Calculations on ordered GaP₀.₅As₀.₅ [#156] (biaxially strained by +3% in the (0001) plane) with GW (G0W0 from PBE) yield a calculated Eg of 0.90 eV. In experiments on unstrained GaP0.5As0.5 (alloy, F-43m), the band gap is 2.0 eV (300 K).
Calculations on Cu3AsSe4 [I-42m] (-0.75% uniaxial strain along [001]) with DFT-PBE yield a calculated Eg of 0.00 eV. Experimentally, unstrained Cu3AsSe4 (I-42m) has a band gap of 0.88 eV (298 K).